DFT results

We ran PBE0 on As4B4InN [R3m] (-2.4% biaxial strain in the (10-10) plane) and found that its calculated direct gap E_g,dir is 1.762 eV, its E_strain is 18.44 meV per atom and its mean biaxial stress (tension positive) is -9.108 GPa.
When Cd3PbSeTe3 [Pmm2] is calculated with HSE06, the calculated direct gap E_g,dir is 2.229 eV.
We ran GW (G0W0 from r²SCAN) on tetragonal scheelite BiO4V and found that its calculated direct gap E_g,dir is 3.528 eV.
When Al3As5Ga2 [Cm] (at 2 GPa) is calculated with HSE06, the calculated direct gap E_g,dir is 2.449 eV.
We ran DD-r²SCANH on MgHgSe2 [I-42d] (+1% uniaxial strain along [001]) and found that its calculated direct gap E_g,dir is 2.016 eV.
We ran mBJ on BeS [P42/mnm] and found that its calculated direct gap E_g,dir is 5.105 eV.
When Cd2GeO4 [C2/m] (on the lattice of Cd2SnO4) is calculated with EV93, the calculated direct gap E_g,dir is 0.529 eV.
When Br4I2Rb2Te [C2/m] is calculated with evGW0@r²SCAN, the calculated direct gap E_g,dir is 3.522 eV.
When Fr2Tl2I3Br [Pm] (+2% uniaxial strain along [001], other dimensions held) is calculated with HSE06, the calculated direct gap E_g,dir is 3.863 eV.
When Cl4I2Rb2Te [I4/m] is calculated with B3LYP, the calculated direct gap E_g,dir is 3.240 eV.
When BaF6Sn [R-3m] (-1% uniaxial strain along [11-20]) is calculated with r²SCAN+SOC, the calculated direct gap E_g,dir is 6.120 eV.
We ran SCAN0 on K2O5S2 [P21/m] and found that its calculated direct gap E_g,dir is 5.912 eV.
We ran HSE06 on GaN [P42/mnm] and found that its calculated direct gap E_g,dir is 3.196 eV. Measurements on GaN (P63mc) find a band gap of 3.42 eV (direct).
When double perovskite Ba2O6ScTa [Fm-3m] is calculated with DD-r²SCANH, the calculated direct gap E_g,dir is 5.354 eV. In the lab, it shows a band gap of 4.66 eV (powder, diffuse reflectance).
When TiSiO4 [I-4] (+3% biaxial strain in the (001) plane) is calculated with LDA, the calculated direct gap E_g,dir is 4.107 eV.
We ran HSE06 on AlAsPY [R3m] and found that its calculated direct gap E_g,dir is 2.204 eV and its hole effective mass m_h* harmonically averaged over directions is 0.362 m₀.
When B2NP [P-4m2] (+1.6% biaxial strain in the (001) plane) is calculated with rev-vdW-DF2, the calculated direct gap E_g,dir is 0.512 eV.
When Be3Se4Zn [P-43m] (at 2.5 GPa) is calculated with DD-RSH-CAM, the calculated direct gap E_g,dir is 3.957 eV.
We ran HSE03 on ordered chalcopyrite P2SnZn and found that its calculated direct gap E_g,dir is 1.520 eV. In the lab, it shows a band gap of 1.66 eV (chalcopyrite, at Γ).
We ran DD-r²SCANH on AlGa3P4 [P-4m2] and found that its calculated direct gap E_g,dir is 2.361 eV.
When Al2As3In3P2 [R3m] (+0.5% biaxial strain in the (0001) plane) is calculated with HSE06, the calculated direct gap E_g,dir is 1.223 eV, the E_strain is 0.573 meV per atom and the mean biaxial stress (tension positive) is 0.726 GPa.
We ran HSE06 on As2Be2LiNa [P-3m1] and found that its calculated direct gap E_g,dir is 2.560 eV.
We ran LDA on RbK2LaBr6 [R3] (-1% biaxial strain in the (0001) plane) and found that its calculated direct gap E_g,dir is 4.306 eV.
We ran HSE12s+SOC on Cu2SrTe2 [I4/mmm] (-1.2% uniaxial strain along [100]) and found that its calculated direct gap E_g,dir is 1.189 eV, its E_strain is 1.002 meV per atom and its uniaxial stress σ (positive in tension) is -1.072 GPa.
We ran HSE06 on BeCdHgTe3 [Imm2] (on the lattice of BeHgZnTe3) and found that its calculated direct gap E_g,dir is 1.627 eV.
When AlSb (+2% uniaxial strain along [110], other dimensions held) is calculated with RS-DDH, the calculated direct gap E_g,dir is 1.705 eV. As measured, AlSb (F-43m) has a smallest direct gap of 2.22 eV (single crystal, 300 K, p-type, electroreflectance).
When Hf3O8Sr2 [C2/m] (at 1.5 GPa) is calculated with GW (G0W0 from HSE06), the calculated direct gap E_g,dir is 6.859 eV.
We ran r2SCAN on As3Ga2In4P3 [Pmm2] and found that its calculated direct gap E_g,dir is 0.617 eV.
When BN [F-43m] (+0.75% shear strain between [110] and [001]) is calculated with r2SCAN, the calculated direct gap E_g,dir is 9.408 eV. Experimentally, BN (hexagonal layered, P63/mmc) has a smallest direct gap of 6.36 eV (film, 300 K, photocurrent excitation spectroscopy).
When SeTe2 [R3m] (-1% biaxial strain in the (0001) plane) is calculated with r²SCAN0, the calculated direct gap E_g,dir is 1.629 eV.
We ran GLLB-SC on chalcopyrite CuGaS2 [I-42d] (-1.5% biaxial strain in the (001) plane) and found that its calculated direct gap E_g,dir is 2.266 eV. Experiment gives unstrained CuGaS2 (chalcopyrite, I-42d) a band gap of 2.5 eV.
We ran r2SCAN on Pb2SSe [I41/amd] and found that its calculated direct gap E_g,dir is 0.658 eV. In experiments on PbS0.5Se0.5 (alloy, Fm-3m), the band gap is 0.33 eV (300 K).